DFT results

* hexagonal ordered MgTe0.75Se0.25 (#186): GGA-PBEsol highest zone-center phonon frequency of the computed cell 284.5 cm-1, energy relative to the composition-weighted average of MgTe and MgSe in their P63mc forms 7.299 meV/atom
* trigonal GeSi5 (#156): r²SCAN (remark: without LO-TO splitting) highest optical phonon frequency at Γ 506 cm-1
* trigonal TiSn2O6 (#162): GGA-PBEsol static dielectric constant κ 35.5
* LiPd2In (Fm-3m): GGA-PBEsol (remark: without LO-TO splitting) highest optical phonon frequency at Γ 359 cm-1
* tetragonal LaCr2Si2C (#123), -1% uniaxial strain along [001]: rMS-RPBEl average DOS within approximately ±0.2 eV of the Fermi level 0.544 states/eV per atom, energy relative to the unstrained structure 1.253 meV/atom, uniaxial stress (tension positive) -2.852 GPa
* triclinic TaVO5 (#2): GGA-PBEsol (remark: without LO-TO splitting) highest optical phonon frequency at Γ 938 cm-1
* hexagonal YPdP (#194): WC minimum optical phonon frequency ω_min at the Γ point (imaginary modes negative) -26.59 cm-1
* trigonal Hg2ZnSSe2 (#156): PET-MAD-S 1.6 (machine-learned potential) (remark: without LO-TO splitting) highest optical phonon frequency at Γ 311 cm-1
* hexagonal MgZrAu2Si2 (#187): MACE-MPA-0 (machine-learned potential) V/N 17.6 Å³ per atom
* tetragonal WGeSi (#123): PET-OMat-S (machine-learned potential) (remark: without LO-TO splitting) highest optical phonon frequency at Γ 409 cm-1
* cubic IrSi2 (#225): r²SCAN formation enthalpy -0.53 eV per atom
* AgInSe2 (R-3m), +0.75% biaxial strain in the (11-20) plane: r²SCAN (remark: without LO-TO splitting) highest optical phonon frequency at Γ 174 cm-1 [experiment: unstrained AgInSe2 (I-42d): highest zone-centre phonon 219 cm⁻¹ (single crystal, polarised far-infrared reflectivity at room temperature)]
* tetragonal Al3NAs2 (#119): r²SCAN (remark: without LO-TO splitting) highest optical phonon frequency at Γ 514 cm-1
* orthorhombic BaMg (#63): LDA average DOS within approximately ±0.2 eV of the Fermi level 0.964 states/eV per atom, average Fermi velocity 3.000 10⁵ m/s
* ullmannite-type IrSbSe (P213): HSE calculated direct gap Eg,dir 2.077 eV
* rhombohedral ordered GeS0.5Te0.5 (#160), at 6 GPa: rVV10 calculated direct gap Eg,dir 0.421 eV
* IrB (P-6m2): WC (remark: doubtful: it includes the strain energy of another functional's geometry) relative energy E_rel (reference: P4/nmm structure) -8.91 meV/atom
* W10AgAu (C2/m): r²SCAN-L average DOS within approximately ±0.4 eV of the Fermi level 0.665 states/eV per atom
* GaMoO4F (P4/nmm), at 4 GPa: HSE12s minimum optical phonon frequency ω_min at the Γ point (imaginary modes negative) -89.76 cm-1
* orthorhombic PtCd5 (#65): AM05 calculated band gap 0.00 eV
* GaN, +3% biaxial strain in the (11-20) plane, other dimensions held: DD-r²SCANH calculated band gap 3.03 eV [experiment: unstrained GaN (2H, P63mc): band gap 3.4 eV]
* monoclinic C3IN (#11), on the lattice of C3BrN: HSE06+D3 calculated direct gap Eg,dir 4.120 eV
* trigonal BeZnS2 (#156): GGA-PBEsol minimum optical phonon frequency ω_min at the Γ point (imaginary modes negative) 108.4 cm-1, ⟨ε∞⟩ 5.705, directionally averaged long-wavelength refractive index 2.389
* monoclinic Ba3Rh6ZnCd2 (#12): GGA-PBEsol (remark: doubtful: it relaxed to a cell whose proportions differ from the given one's by over 8%) formation enthalpy -0.16 eV per atom
* orthorhombic BaTl2S4 (#66): GGA-PBEsol V/N 28.1 Å³ per atom
* Mg6ZnGa (I4/mmm): SevenNet-0 (machine-learned potential) C44 10.93 GPa, ν_VRH 0.406, vL (polycrystal) 4.283 km/s, polycrystalline transverse sound velocity 1.705 km/s, θD from the mean sound velocity 209.1 K
* Ag3TaSSe3 (R3m): r²SCAN+D3(BJ)-ATM+SOC calculated band gap 1.89 eV
* hexagonal YNi3Mn2 (#191): GGA-PBEsol bulk modulus B 124 GPa
* tetragonal Be2LiGaSe4 (#121): HSE calculated direct gap Eg,dir 3.679 eV
* La3Au (P4/mmm): rMS-RPBEl average DOS within approximately ±0.2 eV of the Fermi level 1.457 states/eV per atom, average Fermi velocity 2.962 10⁵ m/s
* ZnCd4S4Te (I-4): MACE-MPA-0 (machine-learned potential) bulk modulus B 48 GPa
* orthorhombic SrCaMgAsP (#36): r²SCAN bulk modulus B 47 GPa